[rVV10] ordered ZnS0.75Se0.25 (Pm) (remark: doubtful: it includes the strain energy of another functional's geometry): heat of formation = -0.85 eV per atom
[PBE+U] K2NiP2O7 (P21212): heat of formation = -2.49 eV per atom
[GGA-PBE] NiFe (Pm-3m) (remark: doubtful: it includes the strain energy of another functional's geometry): heat of formation = 0.09 eV per atom
[GGA-PBEsol] ZnLaScO4 (I4mm): heat of formation = -2.64 eV per atom
[r²SCAN] C15 yttrium dialuminide: heat of formation = -0.60 eV per atom [measured: formation enthalpy = -160.4 kJ/mol (Calvet calorimetry)]
[GGA-PBEsol] Hf2GeSiO8 (Cmmm): heat of formation = -2.86 eV per atom
[PET-OMat-S (machine-learned potential)] Ag3Ni3Sn2 (R3m): heat of formation = 0.12 eV per atom
[PET-OMat-S (machine-learned potential)] In8NAs4Sb3 (P3m1): heat of formation = -0.03 eV per atom